Computed values

LiTiIrSn (F-43m), on the lattice of LiHfIrSn
functional: DFT (PBEsol)
calculated minimum direct energy gap: 1.427 eV

monoclinic CuGe2P3 (#9), external pressure of 1 GPa
functional: r2SCAN meta-GGA
calculated minimum direct energy gap: 0.665 eV
observed: CuGe2P3 (E1, F-43m) at ambient pressure: optical gap = 0.9 eV (powder, 300 K, diffuse reflection)

monoclinic C31H19N3 (#9), external pressure of 1.5 GPa
functional: RS-DDH
calculated minimum direct energy gap: 3.901 eV

In2Al5As4Sb3 (R3m), on the lattice of Ga2Al5As4Sb3
functional: r2SCAN meta-GGA
calculated minimum direct energy gap: 0.238 eV

In5Ga3Te4Se4 (P3m1), -1% biaxial strain in the (0001) plane
functional: rev-vdW-DF2
remark: doubtful: the gap is so narrow that the bands may be crossed or inverted
calculated minimum direct energy gap: 0.044 eV

trigonal Hf2SnS5Se (#156), (0001) in-plane biaxial strain of -3%
functional: TASK
calculated minimum direct energy gap: 1.985 eV

alpha-B2O3 (P3121), +3% uniaxial strain along [0001]
functional: HSE06@PBE
calculated minimum direct energy gap: 8.737 eV

tetragonal Cd2InVAs4 (#82), (001) in-plane biaxial strain of +1.5%
functional: HSE03
remark: doubtful: the k-points may have missed a band edge, or a crossing of bands
calculated minimum direct energy gap: 0.836 eV

tetragonal CHN, external pressure of 1 GPa
functional: MS-PBEl
calculated minimum direct energy gap: 7.263 eV

NaCa4Ta3O12 (Im-3m)
functional: MN12-SX
calculated minimum direct energy gap: 4.939 eV

monoclinic Ag3P11 (#8), (100) in-plane biaxial strain of +1%
functional: r²SCANh
calculated minimum direct energy gap: 1.925 eV
median photon energy hν for optical transitions: 4.822 eV

BiNbO4 (Cmc21), +2% uniaxial strain along [100], other dimensions held
functional: HSE06 hybrid DFT
calculated minimum direct energy gap: 3.989 eV
elastic strain energy: 5.388 meV atom⁻¹
uniaxial stress (+ tensile, − compressive): 6.536 GPa
observed: unstrained BiNbO4 (P-1): band gap = 3.36 eV (powder, diffuse reflectance)

scheelite-type calcium molybdate
functional: HSE06 hybrid DFT
calculated minimum direct energy gap: 4.676 eV
observed: band gap = 4.76 eV (single crystal, optical absorption edge)

monoclinic B2Br3I3 (#6), external pressure of 8 GPa
functional: r²SCAN+D3(BJ)
calculated minimum direct energy gap: 2.436 eV

cubic MgTiIrGa (#216)
functional: DFT (PBEsol)
calculated minimum direct energy gap: 1.174 eV

trigonal Ba4TaNbO9 (#158)
functional: HSE06 hybrid DFT
calculated minimum direct energy gap: 5.146 eV

monoclinic Zr4Pt4SnGeSi2 (#6), uniaxially strained by -1.2% along [001]
functional: PBE0-1/3
calculated minimum direct energy gap: 2.518 eV

SrPbH6 (R-3)
functional: HSE06 hybrid DFT
remark: doubtful
calculated minimum direct energy gap: 1.981 eV

monoclinic HfZrSn2S8 (#10), +4.5% shear deformation between [100] and [010]
functional: HSE06+D3
calculated minimum direct energy gap: 1.691 eV
elastic strain energy: 5.984 meV atom⁻¹
stress in shear: 1.820 GPa

trigonal Ga4AlBP6 (#156)
functional: HSE06 hybrid DFT
calculated minimum direct energy gap: 1.503 eV
hole effective mass m_h* harmonically averaged over directions: 0.261 m_0

tetragonal Ac2HfN2O2 (#139)
functional: revPBE0
calculated minimum direct energy gap: 2.842 eV
median photon energy hν for optical transitions: 8.721 eV

monoclinic Ta3NbO10 (#8), external pressure of 8 GPa
functional: HSE06 hybrid DFT
remark: doubtful: the cell's symmetry or starting geometry may have kept it from a lower structure
calculated minimum direct energy gap: 4.111 eV
hole effective mass m_h* harmonically averaged over directions: 2.488 m_0

monoclinic C16H8F2N2S2 (#14)
functional: HSE06+D3(BJ)
calculated minimum direct energy gap: 0.933 eV
hole effective mass m_h* harmonically averaged over directions: 1.186 m_0

trigonal KTlZn2P2 (#164), cell parameters taken from RbTlZn2P2
functional: DFT (PBEsol)
calculated minimum direct energy gap: 1.015 eV